When unstrained SnSe (Pnma) is measured, the band gap is 0.91 eV (300 K, optical absorption edge). At the DFT-LDA level, α-SnSe [Pnma] (+2.4% biaxial strain in the (100) plane, other dimensions held) shows a computed band gap of 0.56 eV.

At the GGA-PBE level, AgInO2 [P3m1] (at 4 GPa) shows a unit-cell edge length a of 3.489 Å, a length of lattice vector c of 6.133 Å, a mass density of 6.541 g/cm3, an avg. NN distance rNN of 2.108 Å and a mean bond length between the Ag site and its 4 nearest neighbours of 2.285 Å.